DFT results

Calculations on the Mg4PdZn (100) surface in C2/m (t_film = 5.0 Å) with PBE yield an average nearest-neighbour interatomic distance of 2.793 angstrom, an extent of the slab's atomic coordinates along the surface normal of 3.111 angstrom and a min. internuclear distance of 2.778 angstrom.

With PBE, we obtain for the HfRh3 (111) surface in Pm-3m (t_film = 4.5 Å) an average nearest-neighbour interatomic distance of 2.655 angstrom, an extent of the slab's atomic coordinates along the surface normal of 2.144 angstrom and a min. internuclear distance of 2.655 angstrom.

With PET-MAD-S 1.6 (machine-learned potential), we obtain for PtCuAl4 in P4/mmm a lowest zone-centre optic mode frequency (negative when imaginary) of 130.1 1/cm.

Calculations on AlBi2FeO6 in R3 with LDA yield a largest local magnetic moment (spin contribution) of 3.903 μ_B.

With r²SCAN, we obtain for the NbSe4V (001) surface in P21/c (t_film = 8.6 Å) (remark: doubtful) a WF of 5.2 eV.

Calculations on GeO2Zn in Pm with B3LYP yield a computed band gap of 3.4 eV.

Calculations on AlBMo MAB phase with LDA yield a DOS near EF (about ±0.4 eV) of 0.231 states/eV per atom.

Calculations on a 2D form of MoNbSe4 in Cm (layer count 1) with LDA yield a WF of 5.7 eV.

With HSE06, we obtain for P incorporated on the Te sublattice (next to 2 Bi and 1 Sb) in a sheet of BiSSbTe2 (P doping level: 12.5%) (remark: doubtful) a WF of 5.3 eV.

Calculations on a 2D form of NbSe2 in P63/mmc (3 ML) with LDA (VWN) yield a DOS near EF (about ±0.2 eV) of 0.902 states/eV per atom.

Calculations on a 2D form of ordered Sn0.5Ge0.5Se2 in P2/m (layer count 1) with revPBE+D3(BJ) yield an electron affinity χ of 5.5 eV.

Calculations on L12 Ag3Au with EAM (force field) yield a mean atomic volume of 17 Å³ per atom.

Measurements on undoped Cd5SeTe4 (alloy, F-43m) find a band gap of 1.43 eV (photoluminescence). Calculations on As substituting for Te (site 1 of 4) in Cd5SeTe4 in R3m (1 in 16) with PBE yield a computed largest Eg near the Fermi energy of 0.314 eV and a computed HOMO-LUMO gap of 0.000 eV.

Calculations on W incorporated on the Zr sublattice in Co7Si6Zr4 in Im-3m (substitution level 1/8) with PBEsol yield a substitution energy E_sub of 2.4 eV.

Calculations on the vacancy-ordered double perovskite Cl6Cs2Te (111) surface in Fm-3m (t_film = 12.1 Å) with r²SCAN yield an E_surf of 0.1 J/m².

With PBE, we obtain for the (001) surface of karrooite (MgTi2O5) in Cmcm (10.0 Å film) an ionisation energy of 6.1 eV.

Calculations on a neutral vacant Ge site (site 1 of 2) in Ge2N4Si in Cc (supercell size: 28 atoms) with LDA yield a computed largest Eg near the Fermi energy of 1.758 eV and a computed HOMO-LUMO gap of 0.000 eV.

Calculations on the ordered Hf0.5Zr0.5O2 (010) surface in P21/m (t_film = 3.6 Å) with PBE0@PBE yield a computed band gap of 6.2 eV.

With vdW-DF-cx, we obtain for the ordered Si2.5Ge1.5C (100) surface in I-4m2 (t_film = 7.2 Å) a WF of 4.8 eV.

Calculations on the c-BN (110) surface (t_film = 19.1 Å) with RPBE (remark: doubtful: it includes the strain energy of another functional's geometry) yield an E_surf of 2.8 J/m².

With PBE, we obtain for S substituting for C (site 3 of 5) in Si6C5Ge in Cm (1 in 15) a DOS near EF (about ±0.4 eV) of 0.146 states/eV per atom.

Calculations on the Al2InN3 (110) surface in Cmc21 (t_film = 4.9 Å) with SevenNet-l3i5 (machine-learned potential) yield an E_surf of 1.7 J/m².

With AM05, we obtain for MgZnSe2 in P63mc (remark: without LO-TO splitting) a top zone-centre optical mode of 324 1/cm.

Calculations on the Ge6Si (100) surface in C2/m (16.3 Å thick hydrogen-passivated film) with PBE0@PBE yield an electron affinity χ of 3.2 eV.

Calculations on the ordered Cd0.5Hg0.5Te (11-20) surface in R3m (t_film = 9.2 Å) with PBEsol yield an E_surf of 0.2 J/m².

With PBE, we obtain for alpha-ThSi2-type LaSi2 a DOS near EF (about ±0.4 eV) of 0.474 states/eV per atom.

With r²SCAN, we obtain for the Pt2Mo-type Ni2V (010) surface (t_film = 8.8 Å) (remark: doubtful: it includes the strain energy of another functional's geometry) an E_surf of 3.2 J/m².

With BLYP, we obtain for the ThSi2-type BaGe2 (110) surface in I41/amd (t_film = 10.0 Å) (remark: doubtful: it includes the strain energy of another functional's geometry) an E_surf of 0.3 J/m².

Measurements on the (110) surface of GaP (F-43m) find an electron affinity of 3.74 eV ((110) face, photoemission ionisation energy less the band gap). Calculations on the cubic GaP (110) surface (t_film = 3.8 Å) with r²SCAN yield an electron affinity χ of 3.7 eV.

Calculations on a (010) film of CaF2 (about 8 Å thick, with Br for the outermost F) with PBE yield an average nearest-neighbour interatomic distance of 2.372 angstrom, a vertical distance between the top and bottom atoms of 8.639 angstrom and a distance from a substituent to the closest unsubstituted atom of the slab of 2.729 angstrom.

Calculations on the ordered Zr0.5Ti0.5Si (010) surface in Pmc21 (t_film = 10.3 Å) with PBEsol yield an E_surf of 2.5 J/m².

With PET-OMat-S (machine-learned potential), we obtain for Ge3NiPd3Si in Pm a formation energy from the elements of -0.4 eV atom⁻¹.